First-principles data

Within HSE06, SbIO5 (C2/c) is found to have a magnetic moment of 0.0 μB per atom.
Within r2SCAN, Ru8Os (I4/mmm) is found to have a magnetic moment of 0.0 μB per atom.
Cs2Na2B10O17 (C2/c) was studied in r2SCAN, where its magnetic moment equals 0.0 μB per atom.
Sr2Zn5Al5 (Pmmm) was studied in r2SCAN, where its magnetic moment equals 0.0 μB per atom.
Experiment gives MnFe4Si3 (alloy, P63/mcm) a saturation moment per atom of 0.9523 μB (20 K, vibrating-sample magnetometry). MnFe4Si3 (Im-3m) was studied in r2SCAN, where its magnetic moment equals 0.4 μB per atom.
BaTi(PO4)2 (C2/c) was studied in r2SCAN, where its magnetic moment equals 0.0 μB per atom.
Nb6Ni16Si7 (Fm-3m) was studied in r2SCAN, where its magnetic moment equals 0.0 μB per atom.
Within rev-vdW-DF2, LiAlSnS4 (Imma) is found to have a magnetic moment of 0.0 μB per atom.
Within HSE06, CaGa2GeN4 (I-42m) is found to have a magnetic moment of 0.0 μB per atom.
Within r2SCAN, Ag6SiO4(SO4) (I41/amd) is found to have a magnetic moment of 0.0 μB per atom.
Within PBEsol, Mg2CdO3 (P-3m1) is found to have a magnetic moment of 0.0 μB per atom.
Within PBEsol, YIn2Sn (P4/mmm) is found to have a magnetic moment of 0.0 μB per atom.
Mg2ZnSe2S (Cmc21) was studied in HSE06, where its magnetic moment equals 0.0 μB per atom.
CdPo (cadmium polonide) (F-43m) was studied in HSE06, where its magnetic moment equals 0.0 μB per atom.
Within r2SCAN, TiRuSi (Ima2) is found to have a magnetic moment of 0.0 μB per atom.
SrCuZnF7 (P21/c) was studied in r2SCAN+U, where its magnetic moment equals 0.0 μB per atom.
Within r2SCAN+D4, ordered Ta2Se0.5S0.5 (P4mm) is found to have a magnetic moment of 0.0 μB per atom.
Within HSE06, K2NiP2 (Cmcm) is found to have a magnetic moment of 0.0 μB per atom.
Within r2SCAN+rVV10, wurtzite aluminium antimonide is found to have a magnetic moment of 0.0 μB per atom.
Zr6N2H (Pnnm) was studied in r2SCAN, where its magnetic moment equals 0.0 μB per atom.
Within PBEsol, LiCu2Ge (Fm-3m) is found to have a magnetic moment of 0.0 μB per atom.
Within r2SCAN+U, Fe11TiO16 (Pnnm) is found to have a magnetic moment of 0.4 μB per atom.
Rb2SnO2 (P212121) was studied in HSE06+D3, where its magnetic moment equals 0.0 μB per atom.
Within HSEsol, sulvanite copper niobium selenide is found to have a magnetic moment of 0.0 μB per atom.